Crystal & Symmetry & lab value & Method & Remark & Result \\
\hline
monazite-type cerium orthophosphate & - & - & B3LYP & - & net magnetic moment μ 0.2 μB per atom \\
H3PO4 (phosphoric acid) & No. 14 & formation enthalpy = -1279 kJ/mol (single crystal, 298.15 K, relative to white phosphorus) & PBE & - & E_f -1.5 eV/atom \\
perovskite barium zirconium sulfide & - & - & SCAN & - & E_f -2.1 eV/atom \\
Ca2CuO3 (dicalcium cuprate) & No. 71 & band gap = 1.7 eV (electron spectroscopy) & optB86b-vdW & - & theoretical bandgap 0.2 eV \\
spinel cadmium ferrite & - & a = 8.748 Å (spinel) & LAK & - & lattice constant a 8.801 angstrom \\
Na2SiO3 & Cmc21 & a = 10.43, b = 6.02, c = 4.81 Å (diffraction, on the paper's own axes) & r²SCAN+D4 & - & lattice constant a 10.484 angstrom; unit-cell parameter b 6.048 angstrom; unit-cell parameter c 4.781 angstrom \\
monoclinic nickel diphosphide & No. 15 & volume = 14.50 Å³/atom (diffraction) & r2SCAN & - & volume 15 Å^3/atom \\
rocksalt nickel monoxide & - & refractive index = 2.27 (bunsenite, rock-salt, at 671 nm), size of the birefringence = 0.003 (at 590 nm, thin layer, single antiferromagnetic domain below Néel temperature, optic axis [111], approximate) & PBE+D3 & D3 may have made this false; of the electrons alone, at long wavelengths & refr. index 4.14; birefringence Δn 0.000 \\
ReB4 (rhenium tetraboride) & No. 194 & - & PBE & - & E_f -0.2 eV/atom \\
TbPO4 & I41/amd & volume = 12.19 Å³/atom (diffraction) & r2SCAN & - & volume 12 Å^3/atom \\
Eu2O2(SO4) (europium oxysulfate) & No. 15 & - & PBE0 & - & theoretical bandgap 3.8 eV \\
double perovskite lanthanum magnesium titanate & - & - & PBE & of the electrons alone, at long wavelengths & refr. index 2.28; birefringence Δn 0.0352 \\
BaZnF4 & Cmc21 & - & optB86b-vdW, Reuss's bound, as under hydrostatic pressure & - & bulk modulus 55 GPa \\
Ta4AlC3 MAX phase & - & shear modulus = 132 GPa (β, 413 MAX phase), Young's modulus = 324 GPa (β, 413 MAX phase), Poisson's ratio = 0.23 (β) & HSEsol & - & isotropic shear modulus 170 GPa; tensile modulus (isotropic) 421 GPa; orientation-averaged Poisson's ratio 0.238; elastic stiffness constant C11 518 GPa; elastic stiffness constant C12 151 GPa; elastic stiffness constant C13 149 GPa \\
LaCoGe3 & I4mm & - & PBE0 & - & E_f -0.5 eV/atom \\
C15 HfZn2 & Fd-3m & - & LDA & - & net magnetic moment μ 0.1 μB per atom \\